{"compound": "BiSbSeTe2", "system": "two-dimensional crystal", "method": "hybrid DFT (HSE06)", "theoretical E_gap [eV]": 1.09}
{"compound": "hexagonal BP", "space_group": "P-6m2", "system": "two-dimensional crystal, 1L", "method": "DFT (LDA)", "E_vac − E_CBM [eV]": 4.61}
{"compound": "Sb2Se3", "system": "sheet", "method": "DFT (PBEsol)", "ionization potential (IP) [eV]": 5.40}
{"compound": "orthorhombic NbO4Ti", "space_group": "Cmmm", "method": "DFT (r2SCAN)", "average volume per atom [Å3/atom]": 11.1}
{"compound": "half-Heusler HfNiSn", "space_group": "F-43m", "system": "Sb substituting for Sn, 1 in 8", "method": "DFT (PBE)", "ΔE_sub [eV]": -0.04}
{"compound": "monoclinic Ag3Au", "space_group": "C2/m", "system": "(001)-oriented surface, 14.7 Å slab", "method": "DFT (LDA)", "average DOS within approximately ±0.2 eV of the Fermi level [states/eV per atom]": 0.270}
{"compound": "CoFe", "space_group": "R-3m", "method": "EAM (force field)", "average volume per atom [Å3/atom]": 11.3, "expt.": "CoFe (Pm-3m): volume = 11.66 Å³/atom (diffraction)"}
{"compound": "PbO", "system": "sheet", "method": "MS2", "ionization potential (IP) [eV]": 4.97}
{"compound": "triclinic AgBa2Cu2NaO4", "space_group": "P-1", "method": "DFT (r2SCAN)", "average volume per atom [Å3/atom]": 18.0}
{"compound": "trigonal GeSSe", "space_group": "P3m1", "method": "r²SCAN+rVV10", "average DOS within approximately ±0.4 eV of the Fermi level [states/eV per atom]": 0.174}
{"compound": "In2Sb6Se6TeS5", "system": "sheet", "method": "DFT (PBEsol)", "remark": "doubtful", "ionization potential (IP) [eV]": 5.36}
{"compound": "trigonal S2Ti", "space_group": "P-3m1", "system": "two-dimensional crystal, 5L", "method": "DFT (r2SCAN)", "average DOS within approximately ±0.2 eV of the Fermi level [states/eV per atom]": 0.086}